DFT results

Compound; Symmetry; System; lab value; Functional; Remark; Result
MoCl3; -; sheet, +3.6% biaxial strain in its plane; -; DFT-PBEsol; -; electron affinity 4.89 eV
Ca₂In₂O₅; Pmm2, #25; -; -; DFT-PBEsol; -; "shear modulus (Hill average) 32.30 GPa; Young's modulus (Hill average) 86.81 GPa; energy relative to the Ima2 structure 64.77 meV/atom; Poisson's ratio (Hill average) 0.344; longitudinal speed of sound in a polycrystal 5.390 km/s"
HO; P4₁2₁2, #92; -; -; rSCAN; doubtful; mean electron effective mass 2.26 electron masses
ordered Al₁.₅Ga₀.₅S₃; R3, #146; +2.25% strain applied along the [0001] axis; -; LDA (VWN); -; calculated band gap 1.58 eV
NiO (nickelous oxide); Fm-3m, #225; biaxially strained by -0.8% in the (110) plane; unstrained NiO (cubic, Fm-3m): density = 6.67 g/cm³ (298 K); DFT-PBE; not the ground state; "density 6.672 g/cm³; mean distance to the nearest neighbour 2.091 Å; shortest distance from Ni to its first shell of neighbours 2.091 Å; longest distance from Ni to its first shell of neighbours 2.109 Å"
Hf₂TiNbN₄; Pmn2₁, #31; biaxially strained by -1% in the (001) plane; -; DFT-PBE; -; "longest distance from Ti to its first shell of neighbours 2.253 Å; strain normal to the (001) plane 0.568 %"
rock-salt mercury monoxide; -; -; -; revPBE+D3(BJ); doubtful; density of states within about 0.2 eV of the Fermi level 0.246 states/eV per atom
NiAs-type MgTe; P63/mmc; at 3 GPa; MgTe (F-43m) at ambient pressure: band gap = 3.5 eV (quoted in the Experimental column of Table 1); GW (G0W0@PBE); -; calculated smallest direct gap 3.035 eV
CuInTe₂ (copper indium ditelluride); I-42d, #122; -; -; DFT (r2SCAN); -; lowest optical phonon at the zone centre (negative if imaginary) 50.18 cm⁻¹
CdSnPAs; R3m; -0.8% uniaxial strain along [0001]; -; PET-OMat-S (machine-learned potential); -; "energy relative to the unstrained cell 0.324 meV/atom; uniaxial stress, positive in tension -0.465 GPa"
YLuAl₂O₆; P-3m1, #164; (10-10) biaxial strain, ε_∥ = +1.6%, ε_⊥ = 0; -; DFT-PBE; -; "hole mass (harmonic mean over directions) 1.271 m_e; energy relative to the unstrained cell 7.381 meV/atom; mean in-plane stress, positive in tension 6.082 GPa"
Co₆GeSi₅; Pmm2, #25; [001] axis strained by -2.25%, remaining dimensions unchanged; -; DFT-PBE; -; "density of states within about 0.4 eV of the Fermi level 0.621 states/eV per atom; spin polarisation near the Fermi level -6.89 %; largest spin moment on one atom 0.478 μB"
SnSiN₂O; Cc, #9; -; -; DFT-PBEsol; doubtful; hole mass (harmonic mean over directions) 2.457 m_e
ordered WS₁.₂₅Se₀.₇₅; Pm, #6; -; -; r²SCAN+D3(BJ); -; "lattice constant a 5.567 Å; lattice constant b 3.217 Å; lattice constant c 12.71 Å; density 8.259 g/cm³; mean distance to the nearest neighbour 2.434 Å; β of the conventional cell 90.43 °"
Ni₃Sn₂Bi₂; Cm, #8; biaxially strained by -3% in the (010) plane; -; DFT-PBEsol; -; "lattice constant a 12.06 Å; lattice constant b 4.231 Å; lattice constant c 5.215 Å; density 10.75 g/cm³; mean distance to the nearest neighbour 2.591 Å; shortest distance from Bi to its first shell of neighbours 2.574 Å"
Hf3Nb2Mo3N8; Pm; -; -; DFT-PBEsol; -; "lattice constant a 5.055 Å; lattice constant b 2.944 Å; lattice constant c 11.48 Å; density 10.89 g/cm³; mean distance to the nearest neighbour 2.199 Å; β of the conventional cell 90.02 °"
LiLaIn₆; P4/mmm, #123; +3% strain applied along the [110] axis; -; MACE-MPA-0 (machine-learned potential); -; "energy relative to the unstrained cell 3.039 meV/atom; uniaxial stress, positive in tension 1.229 GPa"
ThSbS; P4/nmm, #129; -; -; DFT-PBEsol; -; calculated band gap 0.00 eV
TaVS5; I4mm; at 2 GPa; -; DFT-PBEsol; -; "lattice constant a 6.236 Å; lattice constant c 10.73 Å; density 3.120 g/cm³; mean distance to the nearest neighbour 2.186 Å; shortest distance from V to its first shell of neighbours 2.128 Å; longest distance from V to its first shell of neighbours 2.206 Å"
GeSb₂Se₄; I-4m2, #119; -; -; PET-OMAD-S (machine-learned potential); doubtful: it includes the strain energy of another functional's geometry; formation energy -0.16 eV per atom
LiGaTe₂ (lithium gallium ditelluride); R-3m, #166; -; -; DFT-PBE; -; formation energy -0.45 eV per atom
ferroelectric caesium dihydrogen phosphate; -; biaxially strained by -0.8% in the (001) plane; -; DFT (r2SCAN); -; calculated smallest direct gap 6.117 eV
ordered Sn₀.₇₅Si₀.₂₅; R3m, #160; -; -; PET-MAD-S 1.6 (machine-learned potential); -; formation energy 0.13 eV per atom
Ge₃SSe₂; I4/mmm, #139; -; -; PET-OMat-S (machine-learned potential); -; lowest optical phonon at the zone centre (negative if imaginary) -128.0 cm⁻¹
RbMg₄YAs₄; P2/m, #10; -; -; DFT-PBEsol; -; volume 24.2 Å³ per atom
Co3In2Te2; R-3m; -; -; PET-OMat-S (machine-learned potential); -; lowest optical phonon at the zone centre (negative if imaginary) -25.65 cm⁻¹
PtPd4; R-3m; -; -; AM05; -; density of states within about 0.2 eV of the Fermi level 1.999 states/eV per atom
ordered AlP₀.₂As₀.₄Sb₀.₄; Cm, #8; [001] axis strained by +2.4%, remaining dimensions unchanged; -; DFT-PBE; doubtful; mean electron effective mass 0.37 electron masses
In4PN3; P-43m; -; -; DFT (LDA); doubtful; "Vickers hardness (empirical estimate) 5.778 GPa; longitudinal speed of sound in a polycrystal 5.085 km/s; transverse speed of sound in a polycrystal 2.464 km/s; elastic Debye temperature 317.4 K"
KSrCO₃F; P-6m2, #187; -; a = 5.26, c = 4.696 Å (293 K, diffraction); DFT-PBE; -; "lattice constant a 5.327 Å; lattice constant c 4.766 Å; density 2.916 g/cm³; mean distance to the nearest neighbour 1.850 Å; shortest distance from C to its first shell of neighbours 1.303 Å; longest distance from C to its first shell of neighbours 1.303 Å"
Fe₂Co₃Ni₂; I4mm, #107; -; -; MEAM (force field); -; "shear modulus (Hill average) 75.06 GPa; Young's modulus (Hill average) 198.9 GPa; elastic constant C11 315.7 GPa; elastic constant C12 96.91 GPa; elastic constant C13 156.7 GPa; elastic constant C33 255.9 GPa"
ordered Al₀.₇₅Ga₀.₂₅Bi; P-43m, #215; biaxially strained by -0.5% in the (001) plane; -; DFT-PBE; -; volume 33.7 Å³ per atom